Computed values

| compound | symmetry | system | theory | remark | result | lab value |
|---|---|---|---|---|---|---|
| BaGe4O9 | P321 | temperature: 300 | DFT-HSE06 | - | κL along the highest-κL direction (BTE, HSE06, 300 K) 5.89 W/m·K; directionally averaged lattice thermal conductivity κL of the isotopically pure crystal at 300 K from the HSE06 phonon BTE 3.33 W/m·K; proportion of heat-carrying phonon scattering due to 4-phonon interactions at 300 K (Peierls-Boltzmann equation, HSE06 hybrid functional) 9.6 %; HSE06 BTE mean free path Λ50 at 50% thermal conductivity accumulation at 300 K 17.9 nm; HSE06 κph(300 K) along the crystallographic c axis from the Peierls–Boltzmann equation 5.89 W/m·K | - |
| monoclinic Ca9Zr5Sn4N18 | C2/m | carriers: electrons | HSE06 with spin-orbit coupling where it matters, at 300 K | - | n-type DOS effective mass md* at the HSE06 level 1.09 mₑ | - |
| hexagonal CaBeGe | P6_3/mmc | - | DFT-r2SCAN | - | pressure coefficient of the highest zone-center phonon frequency 10.83 cm⁻¹ per GPa; Grüneisen constant of the highest-wavenumber vibration at the Brillouin zone centre 1.45; pressure-induced shift rate of the highest-frequency Raman peak 10.16 cm⁻¹ per GPa; minimum Grüneisen parameter of zone-center modes above 50 cm⁻¹ 0.45; hydrostatic bulk modulus 62 GPa; ω_max(Γ) without LO-TO splitting 463 cm^-1 | - |
| cubic Ca3Ga2Si3O12 | Ia-3d | - | DFT-r2SCAN | - | calculated electronic band gap 5.29 eV | - |
| orthorhombic H4BN | Amm2 | - | r2SCAN+rVV10 | - | atomic volume 8.0 A^3/atom | H4BN (Pbcm): volume = 8.30 Å³/atom (180 K, diffraction) |
| tetragonal AgCuB2Se4 | I-4 | temperature: 300 | Boltzmann equation in r2SCAN | - | average κL at 300 K (BTE, r2SCAN) 1.81 W/m·K; lattice thermal conductivity along the least conductive direction at 300 K (BTE, r2SCAN) 1.77 W/m·K; ratio of maximum to minimum directional lattice thermal conductivity at 300 K from the Boltzmann transport equation with the r2SCAN functional 1.04; r2SCAN Boltzmann-equation mean phonon linewidth relative to frequency at 300 K 3.03 %; relative coherence contribution to the lattice thermal conductivity at 300 K (BTE, r2SCAN) 11.05 % | - |
| Lu2Sc4SiS5 | C2/m | - | DFT-r2SCAN | - | lowest plasma frequency ωp along any direction 4.32 eV; ħω_p (largest principal component) 4.85 eV; a-axis plasma frequency 4.70 eV; plasma frequency ωp along b 4.32 eV; ωp,c 4.65 eV; rms Fermi velocity 6.20 10⁵ m/s | - |
| rhombohedral Ge2Sb2Te3 | R-3m | - | r2SCAN+rVV10 | - | ΔEf 0.00 eV per atom | - |
| hexagonal CsNdO2 | P6_3/mmc | - | DFT-HSE06 | 4f levels left out | calculated min. direct gap 4.32 eV | - |
| orthorhombic Cs2Nb(O2)F5 | Fmm2 | - | r2SCAN+rVV10 | - | net magnetic moment μ 0.00 μB per atom | - |
| orthorhombic Ga2AlN3 | Imm2 | - | DFT-HSE06 | - | net magnetic moment μ 0.00 μB per atom | - |
| hexagonal ScNb3O6 | P6_322 | - | DFT-r2SCAN | without LO-TO splitting | top zone-centre optical mode 711 cm^-1 | - |
| cubic HfOS | P2_13 | - | r2SCAN+rVV10 | - | ω_max(Γ) without LO-TO splitting 605 cm^-1; absolute Raman efficiency of the dominant line in the 120–400 cm⁻¹ window 317.4 10⁻⁹ per cm and steradian; fraction of the full spectrum's integrated Raman intensity due to the strongest line from 120 to 400 cm⁻¹ 26 %; total Raman scattering efficiency in the 120–400 cm⁻¹ range (excluding LO modes) 760.2 10⁻⁹ per cm and steradian | - |
| orthorhombic K2CdSiO4 | Pca2_1 | - | r2SCAN+rVV10 | - | atomic volume 15.5 A^3/atom | - |
| hexagonal NaGaSnP2 | P6_3mc | - | r2SCAN+rVV10 | - | atomic volume 22.7 A^3/atom | - |
| monoclinic Ti3O5 | C2/m | spin-paired calculation | DFT-r2SCAN | - | ΔEf -3.21 eV per atom | Ti3O5 (C2/m): formation enthalpy = -2459 kJ/mol (298 K, Kubaschewski thermochemical tables) |
| hexagonal Na2LiTaNb2O6 | P6_3/mmc | (0001) facet | DFT-r2SCAN | - | surface energy γ 1.09 J m⁻² | - |
| wolframite-type GaNbO4 | - | - | Meep, on r2SCAN with the gap of HSE06 | - | extinction ratio of the wire grid at 193 nm 35.1 dB; WGP transmittance at 193 nm 24 % | - |
| AlNb4V3O16 | Pmm2 | - | r2SCAN+U | - | lowest optical phonon frequency at Γ -93 cm^-1 | - |
| Cs4GeSe4 | P-43n | - | r2SCAN+rVV10 | - | calculated electronic band gap 2.45 eV | - |
| orthorhombic CaCu2Ga | Pna2_1 | - | DFT-r2SCAN | - | net magnetic moment μ 0.00 μB per atom | - |
| orthorhombic SrV10O15 | Cmce | - | r2SCAN+U | - | bulk elastic modulus 172 GPa | - |
| orthorhombic GdTiO3 | - | (001) facet | DFT-r2SCAN | - | surface energy γ 1.38 J m⁻² | - |
| tetragonal SrSn4Te5 | I4 | temperature: 600, bands: hse06, carriers: holes, doping: 19 | r2SCAN's bands fitted to HSE06's (with spin-orbit coupling) | - | SOC-included HSE06 gap of the input bands 0.82 eV | - |